First-principles data

cubic PdSe$_{2}$(110), 4.4 Å film; GGA-PBE; work function: 4.9 eV; vs measured: PdSe2 (puckered pentagonal layered, Pbca): work function 4.88 eV (film, 20 layers, Kelvin probe force microscopy)
BaNiS$_{2}$(100) (P4/nmm, no. 129), 6.5 Å film; GGA-PBEsol; work function: 4.0 eV
YSn$_{3}$(111) (Pm$\bar{3}$m, no. 221), 10.6 Å film; GGA-PBEsol; work function: 4.0 eV
ordered Al$_{0.5}$In$_{0.25}$Ga$_{0.25}$Te$_{0.25}$Se$_{0.75}$, lead-on-aluminum substitution (next to 1 Ga and 3 Se) in a sheet, 1 in 8; LDA (remark: doubtful); work function: 5.0 eV
MgTaN$_{2}$(110) (P4/mmm, no. 123), 10.9 Å film; GGA-PBEsol (remark: doubtful); work function: 2.8 eV
RuPd2NiGe2 (P-4m2), (001) surface, 6.4 Å film; GGA-PBEsol; work function: 4.8 eV
Ga2Cu, (110) film, about 10 Å thick, with Pt for the outermost Ga; LDA; work function: 5.3 eV
LaSe, (001)-oriented slab, about 9 Å thick, with Lu for the outermost La; SCAN; work function: 3.1 eV
Ni3Si (Pm-3m), (111) surface, 4.0 Å film; LDA; work function: 5.1 eV
hcp Ag(0001), 4.7 Å film; GGA-PBEsol (remark: doubtful: the k-mesh, or the interpolation on it, may be too coarse); work function: 4.8 eV; vs measured: Ag (phase not stated): work function 4.26 eV (polycrystal, not well substantiated, photoelectric)
ordered Hf$_{0.5}$Ti$_{0.5}$Si(010) (P2$_{1}$/m, no. 11), 7.4 Å film; GGA-PBEsol; work function: 3.8 eV
CoPdAs(010) (Pnma, no. 62), 5.5 Å film; GGA-PBEsol; work function: 4.7 eV